Computed values

ordered Ga0.25Al0.75As0.75Sb0.25 (R3m) / GGA-PBEsol / volume 24.3 Å³ per atom
Ru5Ge (P2/m), ε_[010] = -1%, uniaxial / GGA-PBEsol (remark: doubtful: it relaxed to a cell whose proportions differ from the given one's by over 8%) / volume 13.6 Å³ per atom
zircon-type LuPO4 (I41/amd), ε_[001] = -3%, uniaxial / GGA-PBEsol / volume 11.3 Å³ per atom; vs experimental value: unstrained LuPO4 (I41/amd): volume 11.40 Å³/atom (diffraction)
Sn2ZrS4Se2 (P3m1) / vdW-DF-cx / volume 23.3 Å³ per atom
TaTiN (P-3m1) / OFR2 / volume 12.7 Å³ per atom
HfS2 (R-3m), external pressure of 0.5 GPa / vdW-DF2 / volume 24.4 Å³ per atom
ordered In1.5Ga0.5O3 (R3) / GGA-PBEsol / volume 11.9 Å³ per atom
NaTl2TaO4 (Cm) / GGA-PBEsol / volume 18.7 Å³ per atom
Ge13C (I-4m2), (001) in-plane biaxial strain of -2% / GFN1-xTB (tight binding) / volume 22.1 Å³ per atom
Mg3Hf2Ru (P4/mmm) / r²SCAN / volume 20.3 Å³ per atom
YRuIn5 (P4/mmm) / SCAN / volume 22.5 Å³ per atom
TiTeSe (Cm) / r2SCAN+D3(BJ) / volume 24.7 Å³ per atom
ordered Ge0.25Si0.75 (R3m) / HSE / volume 20.7 Å³ per atom
ZnCN2 (R-3m) / r²SCAN / volume 10.6 Å³ per atom; vs experimental value: ZnCN2 (I-42d): volume 13.16 Å³/atom (293 K, diffraction)
Pt5Au (P4/mmm) / GGA-PBEsol / volume 15.3 Å³ per atom
ordered In0.6Al0.4P0.4Sb0.6 (R3m) / HSE / volume 28.8 Å³ per atom
ordered YMn2Sn1.5Si0.5 (Amm2) / SevenNet-l3i5 (machine-learned potential) (remark: not the ground state) / volume 19.0 Å³ per atom
Ba2Zn2Al (Immm) / r²SCAN / volume 30.3 Å³ per atom
KTlZn2F6 (Fm-3m) / optB88-vdW / volume 14.1 Å³ per atom
ZrSn3S7Se (P3m1) / LDA / volume 21.7 Å³ per atom
MgCdPd3Si (R3m) / GGA-PBEsol / volume 15.9 Å³ per atom
half-Heusler TiPtGe, (110) in-plane biaxial strain of +1.5% / GGA-PBEsol / volume 17.6 Å³ per atom
CdGaSbTe (R3m), (0001) in-plane biaxial strain of +1.5% / r²SCAN / volume 32.5 Å³ per atom
Sc2PBi (P63/mmc), at 0.5 GPa / MACE-MPA-0 (machine-learned potential) / volume 22.3 Å³ per atom
ZrCu2Cd (Fm-3m) / PET-OMAD-S (machine-learned potential) / volume 15.7 Å³ per atom
RuIr3 (Pm-3m) / vdW-DF3-opt2 / volume 14.1 Å³ per atom
NbHfB2 (Amm2) / vdW-DF3-opt1 / volume 12.0 Å³ per atom
AlGa3Se4F4 (P3m1) / HSE06+D3(BJ) / volume 21.1 Å³ per atom
YMgAl4 (F-43m) / HISS / volume 19.6 Å³ per atom
D019 Ni3In / PET-OMat-S (machine-learned potential) / volume 13.0 Å³ per atom
FeAsTe (P21/c) / GGA-PBEsol / volume 17.4 Å³ per atom
MgHg5Se4Te2 (P31m) / AM05 / volume 30.0 Å³ per atom